Simulation summary

V<sub>2</sub>GdK<sub>2</sub>RbO<sub>8</sub> in P-3m1 by r2SCAN shifted to the HSE06 gap -> ordinary index n<sub>o</sub> at 589 nm (E ⊥ c) 1.85, RI at 589 nm (along c) 1.92
Ag2BiGaS4 in Pmn21 by r2SCAN shifted to the HSE06 gap + SOC -> refractive index at 589 nm for light polarized along a 4.16, n (E ∥ b, λ = 589 nm) 2.96, RI at 589 nm (along c) 3.28
YRbP<sub>2</sub>O<sub>7</sub> in P2<sub>1</sub>/c by r2SCAN shifted to the HSE06 gap -> refractive index at 589 nm for light polarized at 15° to a 1.56, n (E ∥ b, λ = 589 nm) 1.58, RI at 589 nm (30° from the c axis) 1.58
ScTbGe<sub>2</sub>O<sub>7</sub> in C2 by r2SCAN shifted to the HSE06 gap -> RI at 589 nm (8° from the c axis) 1.81, n (E ∥ b, λ = 589 nm) 1.84, refractive index (589 nm, nearly ⊥ bc plane) 1.85
HgLi<sub>2</sub>K<sub>3</sub>F<sub>9</sub> in P-3m1 by r2SCAN shifted to the HSE06 gap -> ordinary index n<sub>o</sub> at 589 nm (E ⊥ c) 1.82, RI at 589 nm (along c) 1.26
Al<sub>3</sub>Tl<sub>2</sub>NaF<sub>12</sub> in R-3m by r2SCAN shifted to the HSE06 gap -> ordinary index n<sub>o</sub> at 589 nm (E ⊥ c) 1.56, RI at 589 nm (along c) 1.55
Ti<sub>2</sub>CrF<sub>9</sub> in C2 by r2SCAN+U shifted to the HSE06 gap -> n (E ∥ b, λ = 589 nm) 1.55, RI at 589 nm (42° from the c axis) 1.55, refractive index at 589 nm for light polarized at 42° to a 1.60
Co<sub>2</sub>ZnF<sub>6</sub> in P-31m by r2SCAN+U shifted to the HSE06 gap -> ordinary index n<sub>o</sub> at 589 nm (E ⊥ c) 1.58, RI at 589 nm (along c) 1.54
orthorhombic NbKO<sub>3</sub> by r2SCAN shifted to the HSE06 gap -> refractive index at 589 nm for light polarized along a 2.27, n (E ∥ b, λ = 589 nm) 2.24, RI at 589 nm (along c) 2.15 [measured: refractive index 2.33 (perovskite, single crystal, at 514 nm, in the basal plane, 298 K), refractive index 2.17 (single crystal, at 633 nm, along c)]
Cu<sub>2</sub>LiAsSe<sub>4</sub> in I-42m by r2SCAN shifted to the HSE06 gap -> ordinary index n<sub>o</sub> at 589 nm (E ⊥ c) 2.38, RI at 589 nm (along c) 2.17
CuBiGe<sub>2</sub>S<sub>6</sub> in C2/c by r2SCAN shifted to the HSE06 gap -> refractive index at 589 nm for light polarized at 30° to a 3.43, RI at 589 nm (10° from the c axis) 3.57, n (E ∥ b, λ = 589 nm) 3.72
SbI<sub>2</sub>Cl in Imm2 by r2SCAN+rVV10 shifted to the HSE06 gap -> refractive index at 589 nm for light polarized along a 3.28, n (E ∥ b, λ = 589 nm) 3.02, RI at 589 nm (along c) 2.41
KZrCl₁₄ in P1 by r2SCAN+rVV10 shifted to the HSE06 gap -> RI at 589 nm (33° from the c axis) 1.65, index of refraction at 589 nm along a principal axis tilted 20° from b 1.84, refractive index at 589 nm for light polarized at 37° to a 2.29
HgRbF<sub>4</sub> in C2/c by r2SCAN shifted to the HSE06 gap -> n (E ∥ b, λ = 589 nm) 1.70, RI at 589 nm (7° from the c axis) 1.73, refractive index (589 nm, nearly ⊥ bc plane) 1.88
Zr<sub>4</sub>Sr<sub>4</sub>O<sub>11</sub> in P1 by r2SCAN shifted to the HSE06 gap -> refractive index at 589 nm for light polarized at 40° to a 1.62, RI at 589 nm (9° from the c axis) 1.98, index of refraction at 589 nm along a principal axis tilted 41° from b 2.31
TiMnS<sub>4</sub> in P2/m by r2SCAN+rVV10 shifted to the HSE06 gap -> n (E ∥ b, λ = 589 nm) 3.51, RI at 589 nm (40° from the c axis) 3.69, refractive index at 589 nm for light polarized at 39° to a 4.36
AuSbSe<sub>2</sub> in R-3m by r2SCAN+rVV10 shifted to the HSE06 gap -> ordinary index n<sub>o</sub> at 589 nm (E ⊥ c) 4.81, RI at 589 nm (along c) 5.13
C<sub>17</sub>H<sub>16</sub>N<sub>2</sub>O<sub>5</sub> in Cc by r2SCAN+rVV10 shifted to the HSE06 gap -> RI at 589 nm (19° from the c axis) 1.65, n (E ∥ b, λ = 589 nm) 1.82, refractive index at 589 nm for light polarized at 24° to a 1.92
BeTlRbBr<sub>4</sub> in P2<sub>1</sub>/m by r2SCAN shifted to the HSE06 gap + SOC -> index of refraction for 589 nm light polarized perpendicular to the bc-plane 1.91, n (E ∥ b, λ = 589 nm) 1.94, RI at 589 nm (along c) 1.94
InAg<sub>2</sub>LiCl<sub>6</sub> in R3 by r2SCAN shifted to the HSE06 gap -> ordinary index n<sub>o</sub> at 589 nm (E ⊥ c) 1.93, RI at 589 nm (along c) 1.89
low-cristobalite GaPO<sub>4</sub> by r2SCAN shifted to the HSE06 gap -> refractive index at 589 nm for light polarized along a 1.56, n (E ∥ b, λ = 589 nm) 1.55, RI at 589 nm (along c) 1.57 [measured: GaPO4 (P3121): refractive index 1.599 (single crystal, in the basal plane), refractive index 1.611 (single crystal, along c)]
BaHg(SeO4)2 in R-3 by r2SCAN shifted to the HSE06 gap -> ordinary index n<sub>o</sub> at 589 nm (E ⊥ c) 1.88, RI at 589 nm (along c) 1.85
Tl<sub>3</sub>BS<sub>4</sub> in C2 by r2SCAN shifted to the HSE06 gap + SOC -> n (E ∥ b, λ = 589 nm) 3.64, refractive index at 589 nm for light polarized at 33° to a 3.74, RI at 589 nm (13° from the c axis) 3.99
BiSe<sub>2</sub> in C2/m by r2SCAN shifted to the HSE06 gap + SOC -> RI at 589 nm (8° from the c axis) 3.64, n (E ∥ b, λ = 589 nm) 3.48, refractive index (589 nm, nearly ⊥ bc plane) 4.57